DFT results

Crystal & Space group & System & lab value & Method & Remark & Result \\
\hline
Al1 Na1 Te2 & I$\bar{4}$2d & - & - & DFT-PBEsol & - & volume 33.0 Å^3/atom \\
Al3 Ga2 Sc1 & P$\bar{4}$m2 & - & - & hybrid DFT (HSE06) & - & heat of formation -0.25 eV atom⁻¹ \\
Ba5Bi2OSe & P4/mmm & - & - & PBEsol+D3(BJ) & doubtful: it includes the strain energy of another functional's geometry & heat of formation -1.57 eV atom⁻¹ \\
ordered Sr$_{0.5}$Ca$_{0.5}$Mg$_2$ZnSn & Amm2 & - & - & DFT-PBEsol & - & electronic density of states near the Fermi level (within about 0.2 eV) 0.394 states/eV per atom; Hill-averaged shear modulus G$_H$ 25.95 GPa; isotropic Young's modulus in the Voigt–Reuss–Hill (VRH) scheme 64.87 GPa; ν (Hill average) 0.250; polycrystalline longitudinal sound velocity 4.404 km/s; polycrystalline transverse sound velocity 2.542 km/s \\
Ga3Al2N2P3 & R3m & - & - & SevenNet-l3i5 (machine-learned potential) & - & volume 17.0 Å^3/atom \\
In1 O3 Y1 & Pnma & - & In1 O3 Y1 (P63cm): band gap 3.8 eV (powder, diffuse reflectance edge) & DD-r2SCANH & - & theoretical band gap E$_g$ 5.33 eV \\
ordered Mg$_{0.5}$Cd$_{0.25}$Zn$_{0.25}$S & P$\bar{4}$m2 & - & - & hybrid DFT (HSE06) & - & CBM effective mass 0.23 m₀ \\
Ir1 Ni1 Sn1 Ti1 & I$\bar{4}$m2 & - & - & DFT-PBEsol & - & heat of formation -0.50 eV atom⁻¹ \\
Ni5 Pt1 & P$\bar{6}$m2 & biaxially strained by -1.5% in the (0001) plane & - & MEAM (force field) & - & softest optical mode frequency at q = 0 (negative if unstable) 55.74 cm^-1 \\
Ge4S2SeTe & Cm & - & - & LDA (VWN) & - & theoretical band gap E$_g$ 0.25 eV \\
Hf1 Li2 Na2 O4 & C2/m & - & - & MACE-MPA-0 (machine-learned potential) & - & compression modulus 66 GPa \\
BaSrCa2I8 & Immm & - & - & DFT (r2SCAN) & - & CBM effective mass 0.60 m₀ \\
Nb3 Re1 S8 & R3m & - & - & HSE06+D3(BJ) & - & volume 17.4 Å^3/atom \\
ZrSnS4 & P2/m & - & - & r2SCAN+D3(BJ) & - & heat of formation -1.17 eV atom⁻¹ \\
Cu2Te2Se & C2/m & on the lattice of Ag2Te2Se & - & DFT-PBEsol & without LO-TO splitting & highest optical phonon frequency at Γ 130 cm^-1 \\
Ca2 Sb1 & P4/nmm & - & - & SevenNet-l3i5 (machine-learned potential) & - & heat of formation -0.86 eV atom⁻¹ \\
Au3 Cs1 Se2 & P$\bar{3}$m1 & at the lattice parameters of CsAu$_3$Te$_2$ & - & r2SCAN50 & - & theoretical band gap E$_g$ 5.86 eV \\
cubic LaAlO$_3$ & Pm$\bar{3}$m & - & LaAlO3 (perovskite, R-3c): band gap 5.6 eV & DFT-PBEsol & - & theoretical smallest valence-to-conduction band gap at the same k-point 3.537 eV \\
delafossite AgAlO$_2$ & R$\bar{3}$m & uniaxial [1$\bar{1}$00] strain of -0.75% & - & DFT-PBEsol & - & energy relative to the unstrained structure 0.607 meV/atom; uniaxial tensile stress (negative in compression) -2.075 GPa \\
Hf3 S1 Se4 Te1 & P3m1 & uniaxial [11$\bar{2}$0] strain of -0.5% & - & LAK & - & theoretical band gap E$_g$ 0.00 eV \\
Al2 Hg1 Sr1 Zn1 & Cmcm & - & - & LDA (VWN) & - & theoretical band gap E$_g$ 0.00 eV \\
ZrAu5P & P4/mmm & - & - & DFT-PBEsol & without LO-TO splitting & highest optical phonon frequency at Γ 213 cm^-1 \\
Al1 Ir1 Nb1 Ti1 & F$\bar{4}$3m & - & - & optB88-vdW & not the ground state & heat of formation -0.47 eV atom⁻¹ \\
NaMgTlF4 & I4mm & - & - & optB88-vdW & - & orientationally averaged effective hole mass (harmonic average) 1.037 m₀ \\